Calculations on an isolated sheet of orthorhombic Ge1 S2 Sn1 (Pmc2$_{1}$, #26) (1 ML) with LDA (remark: doubtful) yield an ionisation energy of 5.23 eV.

With HSE06+D3(BJ), we obtain for the (1 1 0) face of cubic CdO (cadmium monoxide) (F-43m, #216) (10.8 Å thick film) an ionisation energy of 6.54 eV.

With PBE+D3, we obtain for an isolated sheet of trigonal Ga1 In1 S1 Se1 (P-3m1, #164) (2-layer) an ionisation energy of 5.85 eV.

Calculations on an isolated sheet of rhombohedral Sb2 Sn1 Te4 (R-3m, #166) (2-layer) with HSE06 yield an ionisation energy of 4.91 eV.

Calculations on an isolated sheet of hexagonal WS$_{2}$ (tungsten(IV) sulfide) (P6$_{3}$/mmc, #194) (3-layer) with LDA yield an ionisation energy of 5.31 eV. In experiments on WS2 (R3m), the ionisation energy is 5.74 eV (film, 1 layer).

Calculations on the (11-20) face of trigonal Ge1 Si1 Sn2 (P3m1, #156) (4.3 Å thick hydrogen-passivated film) with PBE yield an ionisation energy of 5.33 eV.

With HSE06@PBE, we obtain for an isolated sheet of orthorhombic Br1 Ga1 S1 (Pmmn, #59) (2-layer) an ionisation energy of 6.99 eV.

With PBEsol, we obtain for the (1 1 0) face of chalcopyrite AISe (8.8 Å thick film) an ionisation energy of 5.60 eV.

Calculations on an isolated sheet of trigonal Hf1 S1 Se1 (P3m1, #156) (3-layer) with LDA yield an ionisation energy of 5.87 eV.

Calculations on a (0001) film of In2O3 (about 10 Å thick, with Y for the outermost In) with LDA yield an ionisation energy of 4.16 eV.

Calculations on an isolated sheet of monoclinic Bi1 Cl4 Li1 (C2/m, #12) (1 ML) with PBE+D3(BJ) yield an ionisation energy of 7.43 eV.

Calculations on the (1 1 0) face of tetragonal NbN (niobium(III) nitride) (I4$_{1}$md, #109) (6.2 Å thick film) with PBE yield an ionisation energy of 2.93 eV.